MS-PBEl predicts that Mg3CuAg2 (space group P4/mmm) (on the lattice of Mg3AuAg2) has a calculated energy band gap of 0.00 eV. AM05 predicts that L10 CuPd (space group #123) has a volume of 13.0 Å³ per atom. When CuPd (Pm-3m) is measured, the volume is 13.34 Å³/atom (diffraction). rSCAN predicts that ordered Sn0.25Si0.25Ge0.5 (space group #160) (at 1 GPa) has a density of states within about 0.2 eV of the Fermi energy of 0.021 states/eV per atom. DFT-PBEsol gives Ga3ZnHf2 (space group #166) a formation energy of -0.44 eV atom⁻¹. DFT-r2SCAN predicts that MoW2GeC4 (space group #156) (+0.5% biaxial strain in the (11-20) plane) has a (11-20) out-of-plane strain of -0.549 %. PBEsol+SOC gives TlY2RbS4 (space group #187) an incompressibility of 49 GPa. SevenNet-l3i5 (machine-learned potential) predicts that ZrSc2N3 (space group #71) (-1.5% uniaxial strain along [010]) has a strain energy of 3.328 meV atom⁻¹ and a σ (uniaxial, tension positive) of -6.208 GPa. MACE-MPA-0 (machine-learned potential) gives Ti2FeLiO6 (space group #146) (remark: not the ground state) a volume of 10.4 Å³ per atom. DFT-PBEsol gives CsPbSb (space group P63mc) (remark: doubtful) an electron effective mass m* of 0.31 m₀. DFT-HSE06 predicts that BeCN2 (space group I-4m2) (at 10 GPa) has a calculated energy band gap of 4.84 eV. SCAN gives GaB2Sb3 (space group P3m1) a density of states within about 0.2 eV of the Fermi energy of 0.079 states/eV per atom. HSE03 gives trigonal BaSi2 (space group P-3m1) (at 0.5 GPa) a calculated energy band gap of 0.00 eV. Measurements on BaSi2 (phase not stated) at ambient pressure find a band gap of 1.3 eV (approximate value). DFT-HSE06 predicts that IrCdNaH6 (space group #216) (at 5 GPa) has a calculated minimum direct band gap of 5.203 eV. DFT-PBEsol predicts that Sr2SnBi2 (space group Cmc21) has a formation energy of -0.66 eV atom⁻¹. DFT-PBEsol gives LuNaO2 (space group #194) (at 2 GPa) a calculated energy band gap of 3.51 eV. r2SCAN+D3(BJ) predicts that Ga2Mg2S3Te2 (space group #164) has a reciprocal of the direction-averaged inverse hole effective mass of 0.291 m₀.